* elpasolite LaLiCs2Cl6 (space group Fm-3m, No. 225): LDA volume 27.8 Å³/atom
* AlBN2 (space group R3m), at 6 GPa: TM volume 8.0 Å³/atom
* RhPtFeGe (space group F-43m, No. 216): HISS (remark: doubtful) volume 14.0 Å³/atom
* M'-TaLuO4: GGA-PBEsol volume 11.7 Å³/atom [lab value: volume 11.92 Å³/atom (diffraction)]
* BaSrCdB2O6 (space group Cm): HISS volume 12.9 Å³/atom
* In3AuP2Te2 (space group P-4m2, No. 115): PET-MAD-S 1.6 (machine-learned potential) volume 29.3 Å³/atom
* Sn3Si6C (space group Imm2, No. 44), at 1 GPa: r²SCAN volume 21.5 Å³/atom
* ZnCd2MgSe4 (space group R3m, No. 160): r²SCAN volume 26.6 Å³/atom
* Al2PtIr (space group Cmme, No. 67): PET-OMAD-S (machine-learned potential) volume 14.1 Å³/atom
* RbBrCl2 (space group R-3m): LDA volume 26.8 Å³/atom
* ScAg2BO4 (space group I-4, No. 82): HSE volume 12.2 Å³/atom
* ordered TlCl0.4Br0.6 (space group C2/m, No. 12): r²SCAN+rVV10 volume 34.3 Å³/atom
* In3SbTe2 (space group Immm, No. 71), at 2 GPa: vdW-DF2 volume 32.6 Å³/atom
* Ca2AuPd (space group Fm-3m): PET-OMat-S (machine-learned potential) volume 23.3 Å³/atom
* Sc2NiZn (space group P4/mmm): r²SCAN volume 17.0 Å³/atom
* RuFeP4 (space group P2/m): GGA-PBEsol volume 13.3 Å³/atom
* Ti2TaNbCu8 (space group C2/m): HSE volume 13.4 Å³/atom
* ZrHfSe3Te (space group P3m1, No. 156): optPBE-vdW volume 27.8 Å³/atom
* Mn8B3C (space group P422): PET-OMat-S (machine-learned potential) volume 8.8 Å³/atom
* beta-Ga2O3: HSE volume 10.5 Å³/atom [lab value: volume 10.44 Å³/atom (273 K, diffraction)]
* Al6Ti3ZrHf2 (space group C2/m, No. 12): GGA-PBEsol volume 17.1 Å³/atom
* In2AuTi (space group P4/mmm, No. 123): r²SCAN volume 19.1 Å³/atom
* Sn3Ti2C5 (space group R3m, No. 160): GGA-PBEsol volume 14.5 Å³/atom
* AgYTe2 (space group P212121, No. 19): LDA volume 27.6 Å³/atom
* LiAg3TiSe4 (space group P-43m): r²SCAN volume 25.6 Å³/atom
* TaLaO4 (space group C2/m, No. 12): PET-OMat-S+D3(BJ) (machine-learned potential) volume 16.8 Å³/atom [lab value: TaLaO4 (Cmc21): volume 13.63 Å³/atom (diffraction)]
* Cu5Y (space group F-43m, No. 216): optB86b-vdW volume 14.3 Å³/atom [lab value: Cu5Y (P6/mmm): volume 14.76 Å³/atom (diffraction)]
* Zn3PdBa (space group I4mm, No. 107): r²SCAN+SOC volume 21.4 Å³/atom
* KP3 (space group I4/mcm, No. 140): MACE-MPA-0 (machine-learned potential) volume 30.2 Å³/atom
* Ti3W5 (space group Pmm2): r²SCAN volume 16.2 Å³/atom
* InBP2 (space group R3m), -1.2% uniaxial strain along [1-100]: GGA-PBEsol volume 17.7 Å³/atom
* Y3AlN4 (space group R3m): r²SCAN volume 16.3 Å³/atom